PBEsol predicts that tetragonal BaZrO3 [I4/mcm] (remark: doubtful: two programs disagree under PBEsol) has a shear modulus (VRH average) of 78.66 GPa, an aggregate Young's modulus Y (VRH) of 202.2 GPa, a C44 of 54.27 GPa, a Poisson's ratio from the Hill-averaged bulk and shear moduli of 0.285, a polycrystalline longitudinal elastic wave velocity vl of 6.448 km/s and a transverse sound velocity vt of the polycrystalline aggregate of 3.535 km/s. Experiment gives BaZrO3 (Pm-3m) a shear modulus of 97.2 GPa (polycrystal, 96% dense, 298 K), a Young's modulus of 240.5 GPa (polycrystal, 96% dense, 298 K) and a Poisson's ratio of 0.237 (polycrystal, 96% dense, 298 K).
PBEsol gives the (010) surface of Sr3Al2Si2 [Immm] (7.1 Å film) a surface energy σ of 0.92 J m⁻².